DFT results

r2SCAN run on orthorhombic TaHf2MoCo2 [Fmm2, #42] (remark: doubtful: two programs disagree under PBEsol) finished: lattice constant c = 8.626 Å
r2SCAN run on rhombohedral PbSnSSe [R3m, #160], under biaxial strain of -2% in the (0001) plane (remark: doubtful) finished: lattice constant c = 21.20 Å, mean distance to the nearest neighbour = 2.943 Å, shortest distance from S to its first shell of neighbours = 2.901 Å, longest distance from S to its first shell of neighbours = 2.981 Å
r2SCAN run on tetragonal MnOsAl [P4/nmm, #129], +1% strain applied along the [100] axis finished: lattice constant c = 9.318 Å, density = 11.99 g/cm³, mean distance to the nearest neighbour = 2.498 Å, shortest distance from Al to its first shell of neighbours = 2.494 Å, longest distance from Al to its first shell of neighbours = 2.861 Å, mean transverse strain = -0.334 %
r2SCAN run on rhombohedral RbCrF6 [R-3, #148] finished: lattice constant c = 7.441 Å, density = 3.493 g/cm³, mean distance to the nearest neighbour = 1.915 Å, shortest distance from F to its first shell of neighbours = 1.769 Å, longest distance from F to its first shell of neighbours = 1.769 Å
r2SCAN run on tetragonal gold(II) sulfate (AuSO4) [I-4, #82] (remark: doubtful) finished: lattice constant c = 4.457 Å
r2SCAN run on rhombohedral BTO, under biaxial strain of +2% in the (10-10) plane finished: lattice constant c = 7.122 Å, density = 5.791 g/cm³, mean distance to the nearest neighbour = 2.057 Å, shortest distance from Ba to its first shell of neighbours = 2.784 Å, longest distance from Ba to its first shell of neighbours = 3.052 Å, strain normal to the (10-10) plane = -1.035 % [measured: unstrained BaTiO3 (P4mm): density 6 g/cm³ (300 K); unstrained BaTiO3 (R3m): a = 5.656, c = 6.953 Å (diffraction)]
HSE06 run on chalcopyrite AgInS2 [I-42d], +2% uniaxial strain along [100] finished: lattice constant c = 11.25 Å, density = 4.782 g/cm³, mean distance to the nearest neighbour = 2.504 Å, shortest distance from S to its first shell of neighbours = 2.477 Å, longest distance from S to its first shell of neighbours = 2.590 Å, mean transverse strain = -0.829 % [measured: unstrained AgInS2 (chalcopyrite, I-42d): a = 5.879, c = 11.203 Å, density 5 g/cm³ (X-ray)]
r2SCAN run on rhombohedral InGaY2N4 [R3m, #160], +1.2% strain applied along the [11-20] axis finished: lattice constant c = 34.79 Å, density = 5.456 g/cm³, mean distance to the nearest neighbour = 2.116 Å, shortest distance from Ga to its first shell of neighbours = 1.925 Å, longest distance from Ga to its first shell of neighbours = 2.144 Å, mean transverse strain = -0.396 %
r2SCAN run on rhombohedral MgFeF6 [R-3, #148] finished: lattice constant c = 13.21 Å, density = 3.339 g/cm³, mean distance to the nearest neighbour = 1.852 Å, shortest distance from Mg to its first shell of neighbours = 1.984 Å, longest distance from Mg to its first shell of neighbours = 1.984 Å
HSE06 run on tetragonal SrCu2Te2 [I4/mmm, #139], -2.4% strain applied along the [100] axis finished: lattice constant c = 14.29 Å, density = 6.407 g/cm³, mean distance to the nearest neighbour = 2.830 Å, shortest distance from Cu to its first shell of neighbours = 2.670 Å, longest distance from Cu to its first shell of neighbours = 2.920 Å, mean transverse strain = 0.425 %
r2SCAN run on tetragonal Hf8CuRuRh2 [I4/mmm, #139] (remark: doubtful: two programs disagree under PBEsol) finished: lattice constant c = 21.16 Å
r2SCAN run on rhombohedral KBe2BO3F2 [R32, #155], under biaxial strain of -0.75% in the (10-10) plane finished: lattice constant c = 18.39 Å, density = 2.470 g/cm³, mean distance to the nearest neighbour = 1.586 Å, shortest distance from F to its first shell of neighbours = 1.520 Å, longest distance from F to its first shell of neighbours = 1.520 Å, strain normal to the (10-10) plane = 0.281 % [measured: unstrained KBe2BO3F2 (R32): a = 4.427, c = 18.744 Å (diffraction), density 2.4 g/cm³ (single crystal)]
r2SCAN run on rhombohedral Ga4AlP3As2 [R3m, #160], under biaxial strain of +1.5% in the (10-10) plane finished: lattice constant c = 48.72 Å, density = 4.191 g/cm³, mean distance to the nearest neighbour = 2.396 Å, shortest distance from Ga to its first shell of neighbours = 2.383 Å, longest distance from Ga to its first shell of neighbours = 2.479 Å, strain normal to the (10-10) plane = -0.817 %
HSE06 run on Al2B3N5 [I-4m2], -2% biaxial strain in the (100) plane finished: lattice constant c = 19.64 Å, density = 3.587 g/cm³, mean distance to the nearest neighbour = 1.651 Å, shortest distance from Al to its first shell of neighbours = 1.789 Å, longest distance from Al to its first shell of neighbours = 1.810 Å, strain normal to the (100) plane = 0.713 %
r2SCAN run on Sr4Te3 [R-3m], +2% uniaxial strain along [11-20] finished: lattice constant c = 45.84 Å, density = 4.155 g/cm³, mean distance to the nearest neighbour = 3.331 Å, shortest distance from Te to its first shell of neighbours = 3.323 Å, longest distance from Te to its first shell of neighbours = 3.362 Å, mean transverse strain = -0.511 %
r2SCAN run on tetragonal FeNi3Al4 [P4/mmm, #123], under biaxial strain of +2.4% in the (100) plane finished: lattice constant c = 11.66 Å, density = 5.898 g/cm³, mean distance to the nearest neighbour = 2.485 Å, shortest distance from Fe to its first shell of neighbours = 2.453 Å, longest distance from Fe to its first shell of neighbours = 2.453 Å, strain normal to the (100) plane = -2.226 %
HSE06 run on delafossite copper indium oxide, -0.75% strain applied along the [11-20] axis finished: lattice constant c = 17.37 Å, density = 6.392 g/cm³, mean distance to the nearest neighbour = 1.923 Å, shortest distance from Cu to its first shell of neighbours = 1.839 Å, longest distance from Cu to its first shell of neighbours = 1.839 Å, mean transverse strain = 0.193 % [measured: unstrained CuInO2 (delafossite, R-3m): a = 3.292, c = 17.388 Å]
r2SCAN run on trigonal CaZn7O8 [P3m1, #156], under biaxial strain of +0.75% in the (10-10) plane finished: lattice constant c = 5.290 Å, density = 5.212 g/cm³, mean distance to the nearest neighbour = 1.982 Å, shortest distance from Zn to its first shell of neighbours = 1.945 Å, longest distance from Zn to its first shell of neighbours = 2.011 Å, strain normal to the (10-10) plane = -0.907 %
r2SCAN run on trigonal CsKZrF6 [P312, #149], under biaxial strain of -1.5% in the (10-10) plane finished: lattice constant c = 5.701 Å, density = 3.053 g/cm³, mean distance to the nearest neighbour = 2.194 Å, shortest distance from F to its first shell of neighbours = 2.018 Å, longest distance from F to its first shell of neighbours = 2.020 Å, strain normal to the (10-10) plane = 1.459 %
r2SCAN run on tetragonal SrZrPd2 [P4/mmm, #123], under biaxial strain of -1.5% in the (001) plane (remark: doubtful: the k-mesh, or the interpolation on it, may be too coarse) finished: lattice constant c = 7.518 Å, density = 7.486 g/cm³, strain normal to the (001) plane = 1.317 %
r2SCAN run on InB4NAs4 [R3m], +1.2% biaxial strain in the (10-10) plane finished: lattice constant c = 42.67 Å, density = 5.414 g/cm³, mean distance to the nearest neighbour = 1.985 Å, shortest distance from B to its first shell of neighbours = 1.548 Å, longest distance from B to its first shell of neighbours = 2.103 Å, strain normal to the (10-10) plane = -0.417 %
r2SCAN run on trigonal MgZn5Te6 [P3m1, #156], under biaxial strain of -0.8% in the (10-10) plane finished: lattice constant c = 21.30 Å, density = 5.308 g/cm³, mean distance to the nearest neighbour = 2.645 Å, shortest distance from Zn to its first shell of neighbours = 2.631 Å, longest distance from Zn to its first shell of neighbours = 2.663 Å, strain normal to the (10-10) plane = 0.624 %
r2SCAN run on orthorhombic sodium trisulfide (Na2S3) [Fdd2, #43] (remark: doubtful) finished: lattice constant c = 4.558 Å
r2SCAN run on rhombohedral ZrHgS2 [R-3m, #166] (remark: doubtful: two programs disagree under PBEsol) finished: lattice constant c = 26.87 Å
r2SCAN run on rhombohedral Sn2Pb3Se2Te3 [R3m, #160], -1.6% strain applied along the [1-100] axis finished: lattice constant c = 55.13 Å, density = 7.393 g/cm³, mean distance to the nearest neighbour = 3.103 Å, shortest distance from Se to its first shell of neighbours = 2.994 Å, longest distance from Se to its first shell of neighbours = 3.119 Å
r2SCAN run on Cs2KZrOH5 [I4mm], +0.5% uniaxial strain along [100] finished: lattice constant c = 9.549 Å, density = 3.338 g/cm³, mean distance to the nearest neighbour = 2.317 Å, shortest distance from Cs to its first shell of neighbours = 3.238 Å, longest distance from Cs to its first shell of neighbours = 3.472 Å, mean transverse strain = -0.117 %
PBEsol run on Ca2AgO6I [R3], +4.5% uniaxial strain along [1-100] finished: lattice constant c = 14.91 Å, density = 4.744 g/cm³, mean distance to the nearest neighbour = 2.015 Å, shortest distance from Ag to its first shell of neighbours = 2.201 Å, longest distance from Ag to its first shell of neighbours = 2.238 Å, mean transverse strain = -2.232 %
HSE06 run on trigonal KScCdF6 [P312, #149] (remark: doubtful: two programs disagree under PBEsol) finished: lattice constant c = 5.520 Å
r2SCAN run on BaNiF6 [R-3m], +1% uniaxial strain along [1-100] finished: lattice constant c = 6.956 Å, density = 4.756 g/cm³, mean distance to the nearest neighbour = 1.904 Å, shortest distance from F to its first shell of neighbours = 1.777 Å, longest distance from F to its first shell of neighbours = 1.777 Å, mean transverse strain = -0.261 %
r2SCAN run on tetragonal BaCuSn3 [I4mm, #107], under biaxial strain of -0.5% in the (100) plane finished: lattice constant c = 10.96 Å, density = 6.901 g/cm³, mean distance to the nearest neighbour = 2.856 Å, shortest distance from Ba to its first shell of neighbours = 3.633 Å, longest distance from Ba to its first shell of neighbours = 3.862 Å, strain normal to the (100) plane = 0.557 %
r2SCAN run on tetragonal In5GaS8 [I-4, #82], +1% strain applied along the [110] axis finished: lattice constant c = 7.862 Å, density = 4.542 g/cm³, mean distance to the nearest neighbour = 2.466 Å, shortest distance from Ga to its first shell of neighbours = 2.323 Å, longest distance from Ga to its first shell of neighbours = 2.323 Å, mean transverse strain = -0.240 %
HSE06 run on rhombohedral BaSrLaRuO6 [R3, #146], +1.5% strain applied along the [11-20] axis (remark: not the ground state) finished: lattice constant c = 14.29 Å, density = 6.138 g/cm³, mean distance to the nearest neighbour = 2.123 Å, shortest distance from Ru to its first shell of neighbours = 1.949 Å, longest distance from Ru to its first shell of neighbours = 1.956 Å, mean transverse strain = -0.530 %